First-principles data

The (001) surface plane of B1 magnesium selenide (8.2 Å thin film) was studied in HSE06@PBE, where its computed smallest direct gap equals 3.215 eV. Measurements on bulk MgSe (zinc blende, F-43m) find a band gap of 4.05 eV (300 K).
The point defect N_O (next to 1 Ge and 2 Sn) in monoclinic SnGeO4 [P2/c, no. 13] (1 of 16 replaced) was studied in r²SCAN (remark: doubtful), where its largest spin moment on one atom equals 0.662 μB.
Within HSE, the (11-20) surface plane of rhombohedral SnPb4Se4Te [R3m, no. 160] (6.5 Å thin film) is found to have an ionization energy of 4.65 eV.
The point defect Nb_Zr in rhombohedral Mo2ZrHf3N6 [R3, no. 146] (1 of 4 replaced) was studied in GGA-PBEsol, where its density of states within about 0.4 eV of the Fermi level equals 0.393 states/eV per atom.
Within PBE+D3(BJ), a 2D sheet of monoclinic SnZrS4 [P2/m, no. 10] (layer count 3) is found to have a cleavage energy of 0.37 J/m2.
Within GGA-PBE, the (010) surface plane of monoclinic CSi2 [C2/m, no. 12] (8.1 Å thin film) is found to have a mean distance to the nearest neighbour of 1.759 Å, a distance between the film's outermost nuclei of 6.544 Å and a shortest distance between two atoms of 1.406 Å.
Within PET-MAD-S 1.6+D3(BJ) (machine-learned potential), zircon-type lanthanum vanadate is found to have a volume of 15.0 Å³/atom. When LaVO4 (P21/c) is measured, the volume is 13.91 Å³/atom (diffraction).
The (110) surface plane of L10 PdNi (7.7 Å thin film) was studied in PET-OMat-S (machine-learned potential), where its surface energy equals 1.77 J/m2.
Within optB86b-vdW, the point defect Pb_In (next to 6 Te) in trigonal GaIn2Te2Se [P3m1, no. 156] (25% Pb substitution) is found to have a density of states within about 0.4 eV of the Fermi level of 0.342 states/eV per atom.
Within GGA-PBEsol, the (100) surface of Ca2Au2Pb [P4/mbm] (4.0 Å film) is found to have a mean distance to the nearest neighbour of 2.938 Å, a distance between the film's outermost nuclei of 2.191 Å and a shortest distance between two atoms of 2.906 Å.
Within GGA-PBE, the (0001) surface of corundum-type Ti2O3 [R-3c] (7.0 Å film) is found to have a work function of 2.50 eV. Experimentally, Ti2O3 (R-3c) has a work function of 3.9 eV (single crystal, (10-12) face, UHV cleaved).
Within BLYP, the (100) surface plane of tetragonal gallium bismuthide [P4/nmm, no. 129] (7.0 Å thin film) (remark: doubtful: it includes the strain energy of another functional's geometry) is found to have a surface energy of 0.18 J/m2.
The (001) surface plane of monoclinic TiWO4 [P21/c, no. 14] (7.5 Å thin film) was studied in GGA-PBE, where its mean distance to the nearest neighbour equals 1.902 Å, its distance between the film's outermost nuclei equals 6.354 Å and its shortest distance between two atoms equals 1.841 Å.
A neutral Mg vacancy in MgZnF4 [Cmmm] (24-atom cell, from the pure elements) was studied in PET-OMat-S (machine-learned potential), where its defect formation energy equals 11.65 eV.
Within PET-OMAD-S (machine-learned potential), the (11-20) surface of Ga3AlAs3Sb [P3m1] (6.2 Å film) is found to have a surface energy of 0.57 J/m2.
Within GGA-PBEsol, the (11-20) surface plane of hexagonal PdCo [P-6m2, no. 187] (6.6 Å thin film) is found to have a surface energy of 2.13 J/m2.
CaBe2Ge2-type Ni2ThP2 was studied in r²SCAN, where its density of states within about 0.2 eV of the Fermi level equals 0.418 states/eV per atom.
Within GGA-PBE, the neutral point defect O_i in rhombohedral KCsBr2 [R-3m, no. 166] (relative to the pure elements, supercell of 28 atoms) is found to have a defect formation energy of 0.91 eV.
trigonal PbBaSrF6 [P3m1, no. 156] was studied in GGA-PBEsol, where its density equals 5.783 g/cm³, its mean distance to the nearest neighbour equals 2.523 Å, its lattice constant a equals 4.203 Å, its lattice constant c equals 10.25 Å, its mean distance from Ba to its 8 nearest neighbours equals 2.626 Å and its mean distance from Pb to its 8 nearest neighbours equals 2.560 Å.
A 2D sheet of Ge2SSe was studied in GGA-PBE (remark: doubtful: the k-points may have missed a band edge, or a crossing of bands), where its electron affinity equals 3.36 eV.
The point defect Se_As in rhombohedral Al2PAs [R3m, no. 160] (1 of 13 replaced) was studied in GGA-PBEsol, where its substitution energy equals 0.03 eV.
The point defect Hg_Ga (site 4 of 5) in monoclinic AlGa5As6 [Pm, no. 6] (1 of 10 replaced) was studied in r²SCAN, where its computed widest gap near the Fermi level equals 0.630 eV and its computed gap between filled and empty levels equals 0.000 eV.
Within GGA-PBE, tetragonal InTl5Y2 [I4/mmm, no. 139] is found to have a density of states within about 0.4 eV of the Fermi level of 0.519 states/eV per atom.
Within MACE-MPA-0 (machine-learned potential), the (110) surface plane of tetragonal Cr2Nb2CN [P4mm, no. 99] (6.4 Å thin film) is found to have a surface energy of 2.06 J/m2.